Formula; Symmetry; Theory; Result; lab value
TlInGeCl6; P312; r²SCAN+rVV10; energy separation ΔE to the next valence band 1.23 eV; -
Pd2PtSn; F-43m; r²SCAN; "ε′(633 nm) -7.1; imaginary part of the dielectric function at 633 nm 10"; -
LiBa2GaS4; P21/m; HSE06; "theoretical Eg (direct) 3.24 eV; theoretical band gap with SOC 3.06 eV"; band gap = 3.54 eV (diffuse reflectance)
Zn4B6O12Se; I-43m; r²SCAN; electric field gradient Vzz at Se 0.00 ×10²¹ V/m²; -
Ir3Zn8; C2/m; r²SCAN; "optical absorption per unit volume of a small spherical particle in water between 400 and 700 nm 16 μm²/μm³; optical absorption per unit volume of a small spherical particle in water between 700 and 1350 nm 5.9 μm²/μm³"; -
HfZrPd2; P4/mmm; r²SCAN; g(EF) 0.95 per eV per atom; -
LaPdAg4; F-43m; r²SCAN; "CIE 1976 lightness 76; redness (a*) 5; CIELAB b* (+ yellow, − blue) -3; C* (CIELAB color) 5"; -
Ca6Ir2Ag; Immm; r²SCAN; "ωp 2.22 eV; √⟨v_F²⟩ 3.21 ×10⁵ m/s; product of resistivity and mean free path 34.2 ×10⁻¹⁶ Ω m²; lowest plasma frequency ωp 2.14 eV; maximum plasma frequency 2.29 eV; resistivity–mean free path product along the best axis 31.6 ×10⁻¹⁶ Ω m²"; -
CaIrAs; Cmcm; r²SCAN; "PDOS(EF) of calcium 3d orbitals per eV per atom of Ca 0.19; PDOS(EF) of iridium 5d orbitals per eV per atom of Ir 0.30; PDOS(EF) of arsenic 4s orbitals per eV per atom of As 0.015; PDOS(EF) of arsenic 4p orbitals per eV per atom of As 0.18"; -
C8H12N6NiO6; P21/c; r²SCAN+rVV10 shifted to the HSE06 gap; "long-wavelength index of refraction 1.61; high-frequency dielectric constant ε∞ 2.59; real refractive index (589 nm) 1.63; long-wavelength birefringence 0.159; 589 nm birefringence 0.167; constringence 50"; -
V3W2O12; Pbcn; r²SCAN+U; net spin moment 0.18 μB/atom; -
Hf2Pd2Sn; P4/mbm; r²SCAN; "ωp 3.83 eV; √⟨v_F²⟩ 5.03 ×10⁵ m/s; product of resistivity and mean free path 18.1 ×10⁻¹⁶ Ω m²; lowest plasma frequency ωp 2.68 eV; maximum plasma frequency 5.44 eV; resistivity–mean free path product along the best axis 9.52 ×10⁻¹⁶ Ω m²"; -